Simulation summary

With WC, we obtain for AgCl in F$\bar{4}$3m (+3% uniaxial deformation along [110]) a theoretical energy gap of 1.1 eV. In the lab, unstrained AgCl (Fm-3m) shows a band gap of 3.2 eV (indirect). Calculations on ordered In$_{0.5}$Al$_{0.5}$P in R3m with HSE03 yield a theoretical energy gap of 1.7 eV. Experiment gives In0.5Al0.5P (zincblende random alloy, F-43m) a smallest direct gap of 2.6 eV (film, low-temperature optical absorption). Calculations on h-ScN in P63/mmc with LDA yield a theoretical energy gap of 0.2 eV. In experiments on ScN (Fm-3m), the band gap is 0.9 eV. Calculations on LuN in Fm-3m (+1.6% biaxial strain in the (001) plane) with LDA yield a theoretical energy gap of 0.0 eV. As measured, unstrained LuN (rock-salt, Fm-3m) has a band gap of 1.55 eV.